formula & symmetry & observed & functional & volume per atom [Å³/atom] \\
\hline
tetragonal ordered Sn0.5Ge0.5 & I-4m2 & - & PET-MAD-S 1.6 (machine-learned potential) & 23 \\
wurtzite AlSb & P63mc & AlSb (F-43m): volume 28.86 Å³/atom (diffraction) & PET-OMat-S+D3(BJ) (machine-learned potential) & 29 \\